DFT results

Cd5 S2 Se1 Te2 [I-4m2]; Stillinger-Weber (force field); shear modulus (VRH average) 26.93 GPa; Hill-averaged Young's modulus 68.44 GPa; c11 82.26 GPa; c12 27.18 GPa; c13 36.83 GPa; c33 82.34 GPa
Al5 Si1 [P-62m]; MS0; density of states within about 0.2 eV of the Fermi energy 0.448 states/eV per atom
corundum V2O3 [R-3c], -1% biaxial strain in the (10-10) plane; GGA-PBEsol; mean atomic volume 9.3 Å3/atom [measured: unstrained V2O3 (R-3c): volume 9.86 Å³/atom (diffraction)]
sinoite (disilicon dinitride oxide), +1.5% (001) biaxial strain; mBEEF; mean atomic volume 12.1 Å3/atom [measured: unstrained Si2N2O (Cmc21): volume 11.82 Å³/atom (diffraction)]
Ga2 In3 P2 Sb3 [C2], -1.6% (010) biaxial strain; r²SCAN; longest center-to-vertex distance in the Sb coordination polyhedron 2.815 Å; lattice strain Δd/d_0 of the (010) planes 1.551 %
As1 Au1 Sn1 [R3m]; PBE0; calculated energy gap 1.84 eV
Cu2 O2 Pb1 [C2/c]; r2SCAN+rVV10; heat of formation -0.81 eV per atom
As1 In6 P3 Sb2 [P3m1], uniaxial strain ∥ [1-100]: -1.5%; HISS; calculated E_g^dir 0.296 eV
Ge1 Pd1 S4 [P2/m]; rVV10; heat of formation -0.33 eV per atom
O1 Y3 Zr1 [Pm-3m]; rSCAN; heat of formation -1.19 eV per atom
Ge1 S1 Se5 Sn2 [P3m1]; PET-MAD-S 1.6+D3(BJ) (machine-learned potential); heat of formation -0.34 eV per atom
Li2GeSe3 [Imm2]; PET-MAD-S 1.6+D3(BJ) (machine-learned potential); lowest optical phonon frequency at Γ (imaginary shown as negative) 49.84 1/cm